Mg3TaPd4 (110) (P4/mmm, No. 123), 6.2 Å film / HSE12s / theoretical band gap: 0.00 eV
RhNi3Al4 (P4/mmm), (110) surface, 4.1 Å film / HSE06 / theoretical band gap: 0.00 eV
Pt2Te (P63/mmc), (0001) surface, 13.0 Å film / HSE06 / theoretical band gap: 0.00 eV
CuZn8 (110) (I4/mmm, No. 139), 11.4 Å film / r2SCAN / theoretical band gap: 0.00 eV
Y3CuAl3Ge2 (10-10) (P-62m, No. 189), 12.0 Å film / HSE06 / theoretical band gap: 0.00 eV
ordered NaNbSe1.5S0.5 (11-20) (P3m1, No. 156), 8.7 Å film / HISS / theoretical band gap: 0.96 eV
YSc4Pd5 (101) (P4/mmm, No. 123), 9.8 Å film / HSE06 / theoretical band gap: 0.00 eV
TiVAl2, (100) thin film, about 8 Å thick ({110} on the underlying tetragonal axes) / r2SCAN / theoretical band gap: 0.00 eV
CaCu2Si (11-20) (R-3m, No. 166), 8.1 Å film / r2SCAN / theoretical band gap: 0.00 eV
SnPt3S2Se6 (Pm), sheet, 1 layer / r2SCAN+D3(BJ) / theoretical band gap: 1.17 eV
MgCd2O3 (Cc) / GW (G0W0 from r2SCAN) / theoretical band gap: 1.73 eV
CoB (110) (I41/amd, No. 141), 4.1 Å film / HSE06 / theoretical band gap: 0.00 eV; vs measured: bulk CoB (Pnma): band gap = 0 eV (a metal, no gap)
Zr2TiIr2In3 (Amm2) / PBEsol / theoretical band gap: 0.00 eV
SrZnO2 (10-10) (P3121, No. 152), 11.4 Å film / HSE06 / theoretical band gap: 3.41 eV; vs measured: SrZnO2 (Pnma): band gap = 3.95 eV (nanostructure, optical absorption edge)
VPdS2 (11-20) (P-6m2, No. 187), 9.2 Å film / HSE06 / theoretical band gap: 0.00 eV
ZrCoSi (001) (Pnma, No. 62), 14.1 Å film / HSE06 / theoretical band gap: 0.00 eV
La2ScTiO6 (010) (P21/c, No. 14), 8.5 Å film / HSEsol / theoretical band gap: 1.96 eV
HfZr3CN3 (P4mm, No. 99) / HISS / theoretical band gap: 0.00 eV
1T-NbTe2, nanosheet, 2 layers / rVV10 / theoretical band gap: 0.00 eV; vs measured: bulk NbTe2 (phase not stated): band gap = 0 eV (metallic, no gap)
SrIrNiZn, (11-20) thin film, about 8 Å thick, with Pt for the outermost Ir / HSE06 / theoretical band gap: 0.00 eV
Mg4Rh2Ag3 (10-10) (P-3m1, No. 164), 11.5 Å film / mBEEF / theoretical band gap: 0.00 eV
Nb5TiC6 (010) (C2/m, No. 12), 9.4 Å film / BEEF-vdW / theoretical band gap: 0.00 eV
TaRh3 (0001) (R-3m, No. 166), 17.7 Å film / r2SCAN / theoretical band gap: 0.00 eV
TaPdNiTe3 (P21/m, No. 11), nanosheet, 2 layers / LDA (VWN) / theoretical band gap: 0.00 eV